{"compound": "WC-type MoP", "method": "PET-OMat-S (machine-learned potential)", "lowest optical phonon at the zone centre (negative if imaginary) [cm⁻¹]": 371.0}
{"compound": "rhombohedral CrCl3", "method": "vdW-DF-C09", "largest spin moment on one atom [μB]": 2.824, "measured": "ordered moment 2.86 μB (single crystal, for Cr, 5.5 K, single-crystal neutron diffraction)"}
{"compound": "WMoO6", "space_group": "P4/mmm", "system": "at 5 gigapascals", "method": "PBEsol", "density of states within about 0.2 eV of the Fermi level [states/eV per atom]": 0.079}
{"compound": "zinc-blende SiGe", "method": "optB88-vdW", "calculated smallest direct gap [eV]": 1.454}
{"compound": "Fe2AsBr", "space_group": "P-6m2", "system": "spin-restricted", "method": "PBEsol", "remark": "doubtful", "lattice constant c [Å]": 5.552}
{"compound": "B2 ZnAu", "space_group": "Pm-3m", "system": "lattice fixed to that of TiAu", "method": "LDA", "density of states within about 0.2 eV of the Fermi level [states/eV per atom]": 0.248, "mean Fermi velocity [10⁵ m/s]": 15.14}
{"compound": "hexagonal YAlO3", "system": "uniaxial [1-100] strain of -2.4%", "method": "r2SCAN", "volume [Å³/atom]": 12, "measured": "unstrained YAlO3 (P63/mmc): volume 12.34 Å³/atom (diffraction)"}
{"compound": "SiC", "space_group": "P-6m2", "method": "rev-vdW-DF2", "volume [Å³/atom]": 9, "measured": "SiC (R3m): volume 10.34 Å³/atom (diffraction)"}
{"compound": "CuY", "space_group": "Pm-3m", "method": "PET-OMAD-S (machine-learned potential)", "volume [Å³/atom]": 20}
{"compound": "Ga3Al3N2P4", "space_group": "Cm", "system": "-1.6% biaxial strain in the (010) plane", "method": "LDA", "energy relative to the unstrained cell [meV/atom]": 5.734, "mean in-plane stress, positive in tension [GPa]": -3.453}
{"compound": "L12 TiZn3", "space_group": "Pm-3m", "method": "PET-OMat-S (machine-learned potential)", "lowest optical phonon at the zone centre (negative if imaginary) [cm⁻¹]": 140.8}
{"compound": "Be2Zn3S4Se", "space_group": "R3m", "method": "r2SCAN", "hole mass (harmonic mean over directions) [m_e]": 0.511}
{"compound": "Li2CrTe2", "space_group": "P-4m2", "method": "HSE03", "largest spin moment on one atom [μB]": 3.961}
{"compound": "LiCNS", "space_group": "P63mc", "method": "PBEsol", "hole mass (harmonic mean over directions) [m_e]": 1.584, "shear modulus (Hill average) [GPa]": 4.99, "Young's modulus (Hill average) [GPa]": 13.59, "elastic constant C11 [GPa]": 16.93, "elastic constant C12 [GPa]": 11.36}
{"compound": "GeSi8C3", "space_group": "Cm", "method": "GFN1-xTB (tight binding)", "density of states within about 0.4 eV of the Fermi level [states/eV per atom]": 0.162}
{"compound": "TaNbC2", "space_group": "P-6", "system": "at 7.5 gigapascals", "method": "AM05", "density of states within about 0.4 eV of the Fermi level [states/eV per atom]": 0.531}
{"compound": "L12-ordered AgAu3", "system": "(001) in-plane biaxial strain of +1%", "method": "PBE+SOC", "density of states within about 0.2 eV of the Fermi level [states/eV per atom]": 0.276, "mean Fermi velocity [10⁵ m/s]": 9.295, "energy relative to the unstrained cell [meV/atom]": 1.247, "mean in-plane stress, positive in tension [GPa]": 0.994}
{"compound": "Mg5ZnS6", "space_group": "C2/m", "system": "+2% [100] uniaxial strain, lateral dimensions fixed", "method": "WC", "mean electron mass [m_e]": 0.37}
{"compound": "Li2Sc2SiGe3O12", "space_group": "P1", "method": "PBE", "energy of formation [eV/atom]": -2.4}
{"compound": "MoSnS4", "space_group": "C2/m", "method": "rev-vdW-DF2", "volume [Å³/atom]": 21}
{"compound": "SnSi2", "space_group": "P3m1", "method": "WC", "remark": "doubtful: it includes the strain energy of another functional's geometry", "energy of formation [eV/atom]": 0.1}
{"compound": "MgSiN2", "space_group": "P3m1", "system": "lattice fixed to that of MgGeN2", "method": "PBEsol", "remark": "without LO-TO splitting", "top optical phonon [cm-1]": 979, "measured": "unstrained MgSiN2 (wurtzite-derived orthorhombic, Pna21): highest zone-centre phonon 1026 cm⁻¹ (powder, Raman)"}
{"compound": "Y2FeSi2", "space_group": "C2/m", "method": "PBE", "largest spin moment on one atom [μB]": 0.000}
{"compound": "AlScO3", "space_group": "C2/m", "method": "RPBE", "mean electron mass [m_e]": 1.47}